Calculated properties

When an ultrathin sheet of ordered MoSe1.75S0.25 (strained -1% along both in-plane axes) is calculated with PBE (remark: doubtful), the electron affinity is 3.57 eV.
We ran PBE on orthorhombic WTiO4 [Cmmm, orthorhombic] ((010) in-plane biaxial strain of -2%) and found that its lattice constant a is 6.543 Å, its lattice constant b is 6.974 Å, its lattice constant c is 2.811 Å, its density is 7.654 g/cm³, its mean distance to the nearest neighbour is 1.965 Å and its shortest distance from O to its first shell of neighbours is 1.933 Å.
When triclinic Hf2ZrSnO8 [P1, triclinic] is calculated with PBEsol, the calculated smallest direct gap is 3.402 eV.
In experiments on CrPO4 (Cmcm), the ordered moment is 2.55 μB (for Cr, 5 K, powder neutron diffraction). When β-chromium(III) phosphate is calculated with HSEsol (remark: not the ground state), the largest spin moment on one atom is 2.894 μB.
When MoVSi [F-43m] is calculated with MACE-MPA-0 (machine-learned potential), the formation energy is 0.30 eV/atom.
When monoclinic ordered Cd0.75Zn0.25Se [Cm, monoclinic] ((010) in-plane biaxial strain of +1%) is calculated with PBEsol, the lattice constant a is 15.80 Å, the lattice constant b is 4.171 Å, the lattice constant c is 7.393 Å, the density is 5.533 g/cm³, the mean distance to the nearest neighbour is 2.550 Å and the shortest distance from Cd to its first shell of neighbours is 2.611 Å.
We ran PBE on monoclinic ordered Mg0.5Cd0.25Zn0.25Se [C2/m, monoclinic] and found that its formation energy is -0.80 eV/atom.
When orthorhombic TaZr3C2Ge2 [Cmm2, orthorhombic] is calculated with SevenNet-0 (machine-learned potential), the volume is 20.2 Å³/atom.
When tetragonal RbGaCuAs2 [P-4m2, tetragonal] (8 GPa) is calculated with LDA, the lattice constant a is 3.677 Å, the lattice constant c is 8.056 Å, the density is 5.620 g/cm³, the mean distance to the nearest neighbour is 2.550 Å, the shortest distance from Rb to its first shell of neighbours is 3.065 Å and the longest distance from Rb to its first shell of neighbours is 3.065 Å.
When tetragonal W2SeO9 [P4/mmm, tetragonal] (3 GPa) is calculated with PBE, the volume is 13.5 Å³/atom.
We ran PBE on α-cesium lead triiodide [Pm-3m, cubic] and found that its electron effective mass is 0.18 m_e.
We ran PBE on rhombohedral LiBiO2 [R-3m, rhombohedral] and found that its formation energy is -1.30 eV/atom.
When Mg2In2O5 [P63/mmc] is calculated with r2SCAN, the lattice constant a is 3.447 Å, the lattice constant c is 22.65 Å, the density is 5.103 g/cm³, the mean distance to the nearest neighbour is 2.018 Å, the shortest distance from In to its first shell of neighbours is 1.990 Å and the longest distance from In to its first shell of neighbours is 2.244 Å.
When monoclinic CuInI3Br [Cm, monoclinic] is calculated with PBE+D3(BJ), the density is 5.586 g/cm³, the mean distance to the nearest neighbour is 2.738 Å, the lattice constant a is 13.33 Å, the lattice constant b is 4.047 Å, the lattice constant c is 7.142 Å and the β of the conventional cell is 99.51 °.
We ran WC on HfZr2TiO8 [Pm] (+1.2% biaxial strain in the (001) plane) and found that its calculated smallest direct gap is 3.088 eV.
When trigonal Ba3O2Se [P-3m1, trigonal] is calculated with PBEsol, the calculated band gap is 1.31 eV.
When monoclinic Sc5InN6 [C2/m, monoclinic] ((001) in-plane biaxial strain of +1.6%) is calculated with PBE, the hole mass (harmonic mean over directions) is 0.533 m_e, the energy relative to the unstrained cell is 6.569 meV/atom and the mean in-plane stress, positive in tension is 5.536 GPa.
When tetragonal Cu3Al [P4/mmm, tetragonal] (-4.5% axial strain along [001] at fixed cross-section) is calculated with PET-OMat-S (machine-learned potential) (remark: without LO-TO splitting), the highest zone-center phonon is 319 cm-1.
We ran CHGNet 0.3.0 (machine-learned potential) on rhombohedral LiSr3IrO6 [R-3c, rhombohedral] ((0001) in-plane biaxial strain of -0.5%) and found that its volume is 13.9 Å³/atom.
When an ultrathin sheet of Pt3TeS2Se3 (strained -1% along both in-plane axes) is calculated with LDA, the electron affinity is 4.47 eV.
We ran r2SCAN on monoclinic YScTa2O8 [P2, monoclinic] (under uniaxial strain of +2% in the [010] direction) and found that its calculated band gap is 4.66 eV.
When cubic CaCl2 (calcium chloride) [Fm-3m, cubic] is calculated with PBEsol, the shear modulus (Hill average) is 14.93 GPa, the Young's modulus (Hill average) is 40.22 GPa, the elastic constant C11 is 94.73 GPa, the elastic constant C12 is 18.10 GPa and the elastic constant C44 is 6.97 GPa.
We ran PBEsol on a sheet of Bi2S3 (remark: doubtful) and found that its hole mass (harmonic mean over directions) is 1.073 m_e.
When CdZn3O4 [Cm] is calculated with rSCAN (remark: doubtful: it includes the strain energy of another functional's geometry), the formation energy is -1.52 eV/atom.
Measurements on ScN (Fm-3m) find a highest zone-centre phonon of 340.7 cm⁻¹ (film, spectroscopic ellipsometry). We ran PET-OMAD-S (machine-learned potential) on rock-salt scandium mononitride [Fm-3m, cubic] (+0.75% shear, axes [001] and [110]) (remark: without LO-TO splitting) and found that its highest zone-center phonon is 343 cm-1.
When tetragonal Ca3Cu2FeO6 [P4/mmm, tetragonal] is calculated with PET-OMat-S (machine-learned potential), the bulk modulus is 111 GPa.
We ran PBE on delafossite PdCrO2 (remark: not the ground state) and found that its volume is 11.6 Å³/atom.
In the lab, TiO2 (rutile, P42/mnm) at ambient pressure shows a density of 4.28 g/cm³. We ran PBEsol on fluorite titania (7.5 GPa) and found that its density is 4.979 g/cm³, its mean distance to the nearest neighbour is 2.053 Å and its shortest distance from Ti to another atom is 2.053 Å.
Experiment gives ZnO (P63mc) a shear modulus of 43 GPa (wurtzite, Voigt average from measured single-crystal stiffnesses), a Young's modulus of 124 GPa (298 K), a C11 of 209 GPa (zincite, single crystal, 298 K), a C12 of 121.1 GPa (zincite, single crystal, 298 K), a C13 of 104 GPa (zincite, single crystal, 298 K) and a C33 of 211 GPa. We ran MACE-MPA-0 (machine-learned potential) on wurtzite zinc(II) oxide and found that its shear modulus (Hill average) is 40.12 GPa, its Young's modulus (Hill average) is 109.2 GPa, its elastic constant C11 is 189.8 GPa, its elastic constant C12 is 111.6 GPa, its elastic constant C13 is 94.10 GPa and its elastic constant C33 is 202.2 GPa.
We ran PET-OMat-S (machine-learned potential) on trigonal InGaAlP3 [P3m1, trigonal] and found that its formation energy is -0.40 eV/atom.
Experiment gives unstrained Li2NiW2O8 (triclinic, P-1) an ordered moment of 1.8 μB (for Ni, 1.5 K, neutron powder diffraction). We ran LDA+U on Li2NiW2O8 [P-1] (+2% biaxial strain in the (010) plane, other dimensions held) and found that its largest spin moment on one atom is 1.743 μB.
Measurements on unstrained FeB2 (P6/mmm) find a = 3.045, c = 3.035 Å (diffraction). When hexagonal FeB2 (iron diboride) [P6/mmm, hexagonal] (under uniaxial strain of +1.2% in the [0001] direction) is calculated with PBEsol, the lattice constant a is 3.023 Å, the lattice constant c is 2.688 Å, the density is 6.044 g/cm³, the mean distance to the nearest neighbour is 1.898 Å, the shortest distance from B to its first shell of neighbours is 1.746 Å and the longest distance from B to its first shell of neighbours is 1.746 Å.